Calculated properties

| Crystal | Symmetry | Case | Functional | Remark | Result | expt. |
|---|---|---|---|---|---|---|
| Tl2MgH4 | I4/mmm | - | AM05 | - | volume 15.2 Å³/atom | - |
| Co2NiCu | P21/m | -3% uniaxial strain along [100] | EAM (force field) | - | volume 11.1 Å³/atom | - |
| V2NiRh | Cmcm | - | PBEsol+DMFT | - | largest lasting moment of a d shell in the paramagnet 0.445 μB; largest instantaneous moment of a d shell 1.934 μB; mass enhancement of the quasiparticles 1.464 | - |
| CdAgNaSeS | P3m1, no. 156 | +3% uniaxial strain along [1-100] | HSE06 hybrid DFT | - | calculated smallest direct gap 0.643 eV | - |
| CoCrTa2 | P4/mmm, no. 123 | - | r2SCAN meta-GGA | - | density of states within about 0.2 eV of the Fermi level 0.750 states/eV per atom; mean Fermi velocity 3.231 10⁵ m/s; shear modulus (Hill average) 76.94 GPa; Young's modulus (Hill average) 208.4 GPa; elastic constant C11 389.2 GPa; elastic constant C12 185.4 GPa | - |
| Re3TaTi | Fmm2, no. 42 | -3.6% biaxial strain in the (001) plane, other dimensions held | r2SCAN meta-GGA | - | density of states within about 0.2 eV of the Fermi level 0.530 states/eV per atom; energy relative to the unstrained cell 91.30 meV/atom; mean in-plane stress, positive in tension -28.54 GPa | - |
| AlAsS4 | I-4 | - | SCAN+rVV10 | - | calculated band gap 1.82 eV | - |
| C10H22Cl4Se2Sn | C2/c, no. 15 | at 0.5 GPa | MACE-MPA-0+D3(BJ) (machine-learned potential) | - | volume 12.1 Å³/atom | C10H22Cl4Se2Sn (C2/c) at ambient pressure: volume = 11.67 Å³/atom (120 K, diffraction) |
| Ga6Sr4O12S | I-43m, no. 217 | +1.5% biaxial strain in the (001) plane | HSE06 hybrid DFT | - | calculated band gap 3.72 eV | - |
| BiSO | I4/mmm, no. 139 | - | DFT-LDA | - | calculated smallest direct gap 0.678 eV | - |
| SbS | P-3m1, no. 164 | +0.5% biaxial strain in the (0001) plane | r2SCAN+D4 | - | energy relative to the unstrained cell 0.358 meV/atom; mean in-plane stress, positive in tension 0.439 GPa | - |
| RuPbO3 | P21/m, no. 11 | at 2 GPa | rVV10 | doubtful | electron effective mass 3.10 m_e | - |
| Ga4Al2As3Bi3 | P3m1, no. 156 | - | SG4 | - | formation energy -0.01 eV/atom | - |
| WTiS3Se | R3m, no. 160 | - | HSE06+D3(BJ) | - | density of states within about 0.2 eV of the Fermi level 0.195 states/eV per atom | - |
| ScYH2ClI3 | P3m1, no. 156 | - | r2SCANh | - | calculated smallest direct gap 3.081 eV | - |
| AlPb3La12 | P4/mmm, no. 123 | - | PET-MAD-S 1.6 (machine-learned potential) | - | formation energy -0.41 eV/atom | - |